| Crystal | Symmetry | Case | Theory | Result | experiment |
|---|---|---|---|---|---|
| hexagonal NbWP₂Br₂ | P6̄m2 | (0001)-plane biaxial strain: +1.6% | r2SCAN+rVV10 | density of states within about 0.2 eV of the Fermi energy 0.681 states/eV per atom | - |
| trigonal magnesium germanium nitride (MgGeN₂) | P3m1 | (0001)-plane biaxial strain: -0.5% | DFT-HSE06 | computed bandgap 1.5 eV | MgGeN2 (Pna21): band gap 4.28 eV (film, optical transmittance) |
| monoclinic Mo₄Se₃Te₅ | Pm | - | GW (G0W0 from PBE) | computed minimum direct energy gap 1.040 eV | - |
| PbSi3C2Ge2 | P3m1 | at 12 GPa | DFT-PBE | volume per atom 15 Å^3/atom | - |
| tetragonal perovskite barium titanate | - | (100)-plane biaxial strain: +1% | DFT-PBEsol | elastic strain energy 1.834 meV atom⁻¹; ⟨σ∥⟩ (tension positive) 2.254 GPa | - |
| orthorhombic NiAl₂ | Immm | - | DFT-PBEsol | density of states within about 0.2 eV of the Fermi energy 0.266 states/eV per atom; avg. Fermi velocity vF 7.723 10⁵ m/s | - |
| CoAu2InSn | P3m1 | - | PET-OMat-S (machine-learned potential) | ΔHf 0.1 eV atom⁻¹ | - |
| CoF2 | P42/mnm | - | PBE+U | largest on-site spin moment 2.684 Bohr magnetons | ordered moment 2.57 μB (for Co, at a low temperature) |
| GeSnO4 | F-43m | - | DFT-HSE06 | computed minimum direct energy gap 3.682 eV | - |
| hexagonal GaLuO₃ | P6₃/mmc | - | MACE-MPA-0+D3(BJ) (machine-learned potential) | lowest zone-centre optic mode frequency (negative when imaginary) 74.62 cm-1 | - |
| In4PAs2Sb | Amm2 | - | DFT-PBE | cell length a 4.415 Å; b 8.846 Å; cell parameter along the c axis 12.49 Å; crystal density 5.188 g/cm³; mean NN distance 2.657 Å | - |
| TmHg | Pm-3m | - | DFT-PBEsol | net magnetization 0.6 Bohr magnetons per atom | - |